First-principles data

Crystal  Symmetry  Case  Theory  Remark  Result  experiment
HfZrNb2O8  Pmm2  -  r2SCAN+rVV10  doubtful  density of states within about 0.4 eV of the Fermi level 0.509 states/eV per atom  -
ErNiGa4  Cmcm  -  DFT-PBE  -  lattice constant a 4.092 Å; lattice constant b 15.20 Å; lattice constant c 6.585 Å  -
GeSi2N4  Pm  biaxial ε_∥ = -1.6%, (100) plane  PET-OMat-S+D3(BJ) (machine-learned potential)  -  energy relative to the unstrained cell 7.365 meV/atom; mean in-plane stress, positive in tension -6.794 GPa  -
BaFeO3  P6_3/mmc  -  DFT (LDA)  -  magnetic moment 0.40 μB per atom  BaFeO3 (cubic perovskite, Pm-3m): saturation moment per atom 0.7 μB (powder, in a saturating field, magnetisation)
PtHgSb3  I4mm  -  r2SCAN+SOC  doubtful: it includes the strain energy of another functional's geometry  formation energy 0.21 eV per atom  -
ordered MoS1.5Te0.5  P3m1  uniaxially strained by -1.5% along [0001]  PBE+D3(BJ)  -  energy relative to the unstrained cell 1.176 meV/atom; uniaxial stress, positive in tension -1.183 GPa  -
Cu2ScAlO4  C2/m  -  SevenNet-l3i5 (machine-learned potential)  -  bulk modulus 148 GPa  -
HfGeO4  P-42_1m  -  PBE+U  -  hole mass (harmonic mean over directions) 1.891 m_e  -
In2GaPAs2  Cm  biaxial ε_∥ = +1%, (001) plane  SevenNet-l3i5 (machine-learned potential)  -  volume 26.9 Å³ per atom  -
YGa3O6  R3  biaxial ε_∥ = -3%, (0001) plane  DFT-PBE  -  mean in-plane stress, positive in tension -12.10 GPa  -
ordered Ta0.5Nb0.5O2  Cmmm  -  DFT (LDA)  -  volume 11.4 Å³ per atom  -
YAlO3  Imma  ε_biax = +2% in the (001) plane, all other strains zero  GLLB-SC  -  calculated smallest direct gap 7.928 eV  -
BaFe2TiO6  R3  -  DFT-HSE06  -  calculated smallest direct gap 3.060 eV; largest spin moment on one atom 4.108 μB  -
GaS  -  two-dimensional structure, uniaxial strain ε_xx = -1.6%, x ∥ shortest lattice vector  DFT-PBEsol  -  calculated smallest direct gap 2.802 eV  -
SnGe2N4  Imma  -  PET-MAD-S 1.6 (machine-learned potential)  -  shear modulus (Hill average) 143.4 GPa; Young's modulus (Hill average) 351.1 GPa  -
W2MoSi6  C222  -  r2SCANh  -  calculated smallest direct gap 1.078 eV  -